Calculated properties

formula, symmetry, system, functional, remark, result, experimental value
orthorhombic TaWN2, Pmm2, +1.5% isotropic strain within the (100) plane, DFT-PBE, -, lattice constant a 2.867 Å; lattice constant b 2.956 Å; lattice constant c 5.118 Å; density 15.04 g/cm³; mean distance to the nearest neighbour 2.226 Å; shortest distance from W to its first shell of neighbours 2.221 Å, -
tetragonal Pb2ZrRuO6, P4mm, -, DFT-PBE, -, magnetic moment 0.19 μB/atom, -
cubic sodium tantalate, -, +1% isotropic strain within the (001) plane, DFT (LDA), doubtful, lowest optical phonon at the zone centre (negative if imaginary) -103.1 cm⁻¹, -
alpha-tungsten monoboride, I4_1/amd, -2% uniaxial strain parallel to [110], DFT (r2SCAN), -, volume 10.3 Å³/atom, unstrained WB (I41/amd): volume 10.27 Å³/atom (diffraction)
bixbyite indium oxide, Ia-3, -2% isotropic strain within the (001) plane, DFT-PBEsol, -, volume 12.9 Å³/atom, unstrained In2O3 (Ia-3): volume 12.94 Å³/atom (diffraction)
LiCd2, P6/mmm, on the lattice of LiAg2, PBE+D3(BJ), -, density of states within about 0.2 eV of the Fermi level 0.220 states/eV per atom; mean Fermi velocity 11.94 10⁵ m/s, -
tetragonal BaLaNi2O6, P4/mmm, -, DFT-PBE, -, elastic constant C33 246.2 GPa; elastic constant C44 82.54 GPa, -
LaSc2S4Br, P4/mmm, -, DFT-PBEsol, -, volume 28.6 Å³/atom, -